Computed values

| formula | space group | case | method | remark | result | experiment |
|---|---|---|---|---|---|---|
| WMoS2Se2 | - | sheet, +3.2% uniaxial strain along a shortest lattice vector, other dimensions held | PET-MAD-S 1.6+D3(BJ) (machine-learned potential) | without LO-TO splitting | top optical phonon 393 cm⁻¹ | - |
| orthorhombic silicon disulfide | Ibam, #72 | - | r2SCAN+D4 | - | mean electron mass 0.90 electron masses | - |
| orthorhombic CuHfTiBi$_{3}$ | Pmm2, #25 | under +6.75% shear between [001] and [100] | DFT-PBEsol | - | mean distance to the nearest neighbour 2.858 Å; shortest distance from Ti to its first shell of neighbours 2.806 Å; longest distance from Ti to its first shell of neighbours 3.008 Å | - |
| trigonal Sc$_{2}$Ge$_{2}$Te$_{5}$ | P$\bar{3}$m1, #164 | under uniaxial strain of +1% in the [1$\bar{1}$00] direction | rev-vdW-DF2 | - | volume 29 Å³ per atom | - |
| tetragonal Cs$_{2}$TaNbO$_{6}$ | P4/mmm, #123 | - | DFT-PBE | - | energy of formation -2.3 eV per atom | - |
| orthorhombic Ti$_{2}$CN | Pmmn, #59 | under uniaxial strain of -0.8% in the [010] direction | DFT-PBEsol | - | volume 10 Å³ per atom | - |
| tetragonal RhCuAl$_{4}$ | P4/mmm, #123 | - | PET-OMat-S (machine-learned potential) | - | bulk modulus 108 GPa | - |
| hexagonal LuOs$_{3}$B$_{2}$ | P6/mmm, #191 | biaxially strained by +1.6% in the (10$\bar{1}$0) plane | DFT (r2SCAN) | - | volume 13 Å³ per atom | unstrained LuOs3B2 (P6/mmm): volume = 13.16 Å³/atom (diffraction) |
| monoclinic Hf$_{2}$CN | Cm, #8 | - | PET-OMAD-S (machine-learned potential) | - | energy of formation -1.4 eV per atom | - |
| BiSbTe3 | - | sheet, +1.5% biaxial strain in its plane | WC | - | electron affinity 4.6 eV | - |
| rhombohedral CdZnO$_{2}$ | R3m, #160 | - | r2SCAN+rVV10 | - | calculated smallest direct gap 0.309 eV | - |
| Ag2Ga | P-62m | at 6 GPa | DFT-PBEsol | - | change in volume -4.731 % | - |
| Cu3Au-type Pt$_{3}$Mn | - | in the ferromagnetic phase | DFT-PBE | - | density of states within about 0.4 eV of the Fermi level 0.815 states/eV per atom; spin polarisation near the Fermi level 29.45 %; largest spin moment on one atom 3.811 μB | Pt3Mn (Cu3Au type, Pm-3m): ordered moment = 3.64 μB (for Mn) |
| orthorhombic aluminum oxychloride | Pmmn, #59 | uniaxially strained by +2% along [100], zero transverse strain | PBE+D3(BJ) | without LO-TO splitting | top optical phonon 783 cm⁻¹ | - |
| rhombohedral Al$_{2}$AsSb | R3m, #160 | biaxially strained by +0.8% in the (10$\bar{1}$0) plane | PBE0@PBE | - | calculated smallest direct gap 1.610 eV | - |
| orthorhombic KAlZr$_{2}$O$_{6}$ | Amm2, #38 | - | DFT-PBEsol | doubtful | hole mass (harmonic mean over directions) 2.454 m_e | - |